[r²SCAN] PSrY2 (R-3m), on the lattice of CaY2P: resistivity times mean free path, ρλ (in the basal plane) = 18.68 10⁻¹⁶ Ω m², resistivity times mean free path, ρλ (along c) = 75.20 10⁻¹⁶ Ω m²
[SevenNet-0 (machine-learned potential)] W2N (P63/mmc): volume = 12.3 Å³/atom
[r²SCAN] ordered ScTa0.5Nb0.5O4 (P-1): volume = 11.9 Å³/atom
[HSEsol] CrMo3Ti2 (R-3m): calculated band gap = 0.00 eV
[SevenNet-0 (machine-learned potential)] Co2GeSi2 (P-3m1): bulk modulus = 138 GPa
[TASK] Y2ScInN4 (P4mm): calculated band gap = 1.38 eV
[GGA-PBEsol] GaNbNi6 (P4/mmm): lattice constant a = 3.588 Å, lattice constant c = 7.101 Å, density = 9.353 g/cm³, mean distance to the nearest neighbour = 2.515 Å
[GGA-PBEsol] BaLi2S2 (I4/mmm): volume = 19.7 Å³/atom
[MACE-MPA-0+D3(BJ) (machine-learned potential)] NaAgAl2S4 (I-4): bulk modulus = 54 GPa
[GGA-PBEsol] O4SnV (Cmmm): calculated band gap = 0.00 eV
[OFR2] Zr2CO (R-3m): formation energy = -1.94 eV/atom
[rMS-RPBEl] PdCu (R-3m): formation energy = -0.09 eV/atom; vs lab value: PdCu (Pm-3m): formation enthalpy -25.3 kJ/mol, or -0.131 eV/atom